rev-vdW-DF2 run on Zr2WTiSe8 in C2/m, isolated sheet, 1 layer thick finished: work function = 5.23 eV
PBEsol run on InGa in Pm-3m, neutral Ga vacancy, supercell size: 32 atoms finished: mean outward shift of the defect site's first shell of neighbours = -0.115 Å, largest shift of a host atom = 0.115 Å
HSE06@PBE run on tetragonal BaO2 in I4/mmm, (001) surface, 10.3 Å film finished: calculated band gap = 4.05 eV
PBEsol run on VC in Immm finished: volume = 8.7 Å³ per atom [expt.: VC (Fm-3m): volume 9.14 Å³/atom (diffraction)]
r2SCAN run on ZrSSe in R3m, isolated sheet, 3 monolayers (remark: doubtful) finished: ionization potential = 6.60 eV
HSE06@PBE run on zincblende GaAs, (110)-oriented surface, 10.2 Å thin film finished: calculated smallest direct gap = 1.516 eV [expt.: bulk GaAs (F-43m): band gap 1.42 eV (300 K)]
PBEsol run on low quartz (SiO2), (0001)-oriented surface, 9.1 Å thin film finished: ionization potential = 8.38 eV [expt.: SiO2 (amorphous): ionisation energy 9.4 eV]
r2SCAN run on SnWO4 in I41md, neutral W vacancy, supercell size: 24 atoms finished: density of states within about 0.4 eV of the Fermi level = 0.201 states/eV per atom
r2SCAN+rVV10 run on PbSnSSe in R3m, (11-20)-oriented surface, 4.3 Å thin film (remark: doubtful: it includes the strain energy of another functional's geometry) finished: surface energy = 0.29 J/m²
PBEsol run on V2CP MAX phase in P63/mmc, Cr substituting for V, 6.25% Cr finished: lattice constant a = 3.026 Å, lattice constant c = 10.83 Å, mean distance from the doped site to its 3 nearest neighbours = 2.007 Å, change in volume per atom = -0.377 %
PBE run on CaAl2Si2 in P-3m1, neutral Ca vacancy, biaxially strained by +1% in the (0001) plane, cell of 30 atoms finished: density of states within about 0.4 eV of the Fermi level = 0.247 states/eV per atom
MACE-MPA-0 (machine-learned potential) run on ScNb2VB4 in Amm2, (010)-oriented surface, 8.3 Å thin film finished: surface energy = 2.73 J/m²
r2SCAN run on B2 RbBr finished: volume = 35.2 Å³ per atom [expt.: RbBr (Fm-3m): volume 40.65 Å³/atom (diffraction)]
PBE+D3(BJ) run on PbHgSTe in R3m, neutral S vacancy, 32-atom cell, from the pure elements (remark: doubtful: it includes the strain energy of another functional's geometry) finished: defect formation energy = 1.21 eV
HSE06@PBE run on anti-CdCl2-type Cs2O in R-3m finished: calculated smallest direct gap = 2.873 eV [expt.: smallest direct gap 2.2 eV (powder, 4.2 K, optical absorption)]
PBE run on Pd4Te3S5 in R3 finished: density = 6.661 g/cm³, mean distance to the nearest neighbour = 2.485 Å, lattice constant a = 8.567 Å, lattice constant c = 11.40 Å, mean distance from S to its 4 nearest neighbours = 2.592 Å
PBEsol run on Ti2NbAl3 in P-3m1 finished: lattice constant a = 4.508 Å, lattice constant c = 5.484 Å, density = 4.639 g/cm³, mean distance to the nearest neighbour = 2.667 Å, shortest distance between two atoms = 2.629 Å
LDA run on Ti3Al in P63/mmc, Fe-for-Al substitution, site fraction 1/6 (remark: doubtful: the moment doesn't fit the electron count, so bands are partly filled on this k-mesh) finished: net spin moment of the cell = 2.706 μB, largest spin moment on one atom = 1.863 μB
PBE run on Sr2Cu6P5 in I4/mmm, (101)-oriented surface, 8.1 Å thin film finished: surface energy = 0.75 J/m²
r2SCAN+D3(BJ)-ATM run on MoRu in Pm-3m, (110)-oriented surface, 13.2 Å thin film (remark: doubtful: the cells may differ in a second way, such as a distortion that only some of them made, so their differences needn't come from the stated change) finished: density of states within about 0.2 eV of the Fermi level = 1.143 states/eV per atom
PBE+D3(BJ) run on Bi2O2Te in I4/mmm, (101)-oriented surface, 7.6 Å thin film finished: surface energy = 0.77 J/m²
HSE06@PBE run on InGaAlAs3 in P3m1, (11-20)-oriented surface, 8.3 Å thin film finished: calculated smallest direct gap = 1.898 eV
PW91 run on GaAlAsP in I212121 finished: calculated band gap = 1.30 eV
PBEsol run on Ti8Mn4Be3Os in Pm-3m finished: density of states within about 0.4 eV of the Fermi level = 0.739 states/eV per atom